When WReS4 [P-6m2, no. 187] is calculated with DFT-LDA, the net magnetic moment is 0.00 μB per atom.

When MnWF6 [R-3, no. 148] is calculated with PW91, the net magnetic moment is 0.38 μB per atom.

We ran HSEsol on MnMoN2 [P-6m2] (-1% biaxial strain in the (11-20) plane) and found that its net magnetic moment is 0.00 μB per atom.

When Fe2RhCo [P4/mmm, no. 123] (+3.38% shear, axes [100] and [001]) is calculated with PW91, the net magnetic moment is 2.11 μB per atom.

We ran DFT (PBEsol) on tetrairon nitride [Pm-3m, no. 221] (ferromagnetic order) and found that its net magnetic moment is 1.58 μB per atom. In experiments on Fe4N (γ', Pm-3m), the saturation moment per atom is 1.8 μB (0 K).

We ran DFT (PBE) on LiGdOS [P4/nmm, no. 129] ((001) in-plane biaxial strain of +1%, no out-of-plane cell relaxation) and found that its net magnetic moment is 1.75 μB per atom.

When CrTiCN [Cm] (+3.6% uniaxial strain along [010]) is calculated with DFT (PBE), the net magnetic moment is 0.00 μB per atom.

When CaRuO2S [P4/mmm, no. 123] (lattice fixed to that of SrRuO2S) is calculated with DFT (PBEsol) (remark: doubtful), the net magnetic moment is 0.11 μB per atom.

We ran r2SCAN meta-GGA on nickel and found that its net magnetic moment is 0.74 μB per atom. Experiment gives it a saturation moment per atom of 0.604 μB (extrapolated to 0 K).

We ran WC on CoFe [Pm-3m, no. 221] and found that its net magnetic moment is 2.21 μB per atom. Experiment gives it a saturation moment per atom of 2.5 μB (0 K).

When CaMnPb2 [I4/mmm, no. 139] (lattice fixed to that of SrMnPb2) is calculated with DFT (PBE), the net magnetic moment is 0.95 μB per atom.

When Li2MgMn3O8 [R-3m] (-2.4% uniaxial strain along [0001]) is calculated with r2SCAN meta-GGA, the net magnetic moment is 0.64 μB per atom. Experiment gives Li2MgMn3O8 (P4332) a net moment of 0.643 μB/atom (roughly, at 1.8 K, by magnetisation measurements, on a polycrystal).

We ran r2SCAN meta-GGA on Mn2SeTe [C222] (+2% uniaxial strain along [001]) and found that its net magnetic moment is 0.00 μB per atom.

When Ca3CrGaO6 [R-3c] is calculated with r2SCAN meta-GGA, the net magnetic moment is 0.00 μB per atom.

When chromium niobate [Cmmm, no. 65] (ferromagnetic (001) planes stacked antiferromagnetically) is calculated with PBEsol+U, the net magnetic moment is 0.00 μB per atom.

When Sr2LaCo3O7 [P2, no. 3] is calculated with PBE+U, the net magnetic moment is 0.61 μB per atom.

When Fe2Pt [P-3m1, no. 164] is calculated with LDA (VWN), the net magnetic moment is 1.89 μB per atom.

We ran DFT (PBEsol) on tetragonal PbVO3 and found that its net magnetic moment is 0.00 μB per atom.

When BaSrRu2O6 [Imm2, no. 44] is calculated with PW91, the net magnetic moment is 0.36 μB per atom.

We ran DFT (PBEsol) on CoF2 [P42/mnm] (on the lattice of MnF2) and found that its net magnetic moment is 0.00 μB per atom.

When a sheet of CoCrCl6 is calculated with PBEsol+U, the net magnetic moment is 0.38 μB per atom.

When MnFePt2Ni4 [C2/m, no. 12] is calculated with DFT (PBEsol), the net magnetic moment is 1.21 μB per atom.

When CoPtAgAl [F-43m, no. 216] is calculated with DFT (PBEsol) (remark: doubtful), the net magnetic moment is 0.19 μB per atom.

When ilmenite MnNiO3 [R-3] is calculated with r2SCAN meta-GGA, the net magnetic moment is 0.20 μB per atom. When it is measured, the saturation moment per atom is 0.152 μB (0 K).

When an ultrathin sheet of CoNiBr4 (both in-plane lattice constants changed by +1.5%) is calculated with DFT (PBE), the net magnetic moment is 0.83 μB per atom.

When an ultrathin sheet of nickel metavanadate (both in-plane lattice constants changed by +1%) is calculated with DFT (PBEsol), the net magnetic moment is 0.22 μB per atom.

We ran r2SCAN meta-GGA on Ba3FeV2O9 [P6_3/mmc, no. 194] and found that its net magnetic moment is 0.27 μB per atom.

When CrCo2Al [Fm-3m, no. 225] (+1.5% equibiaxial strain in (111)) is calculated with r2SCAN meta-GGA, the net magnetic moment is 0.75 μB per atom. In experiments on unstrained CrCo2Al (Fm-3m), the saturation moment per atom is 0.325 μB (approximate value, sample possibly site-disordered).

When LiMnAs [P4/nmm, no. 129] is calculated with DFT (PBEsol), the net magnetic moment is 0.51 μB per atom.

When TiTaO4 [I4_1md, no. 109] is calculated with DFT (PBE), the net magnetic moment is 0.16 μB per atom.

We ran PBE+U on Sr2MnO3 [C2/c, no. 15] and found that its net magnetic moment is 0.00 μB per atom.

We ran DFT (PBEsol) on Sr2Ir2O5 [P4/mmm, no. 123] and found that its net magnetic moment is 0.18 μB per atom.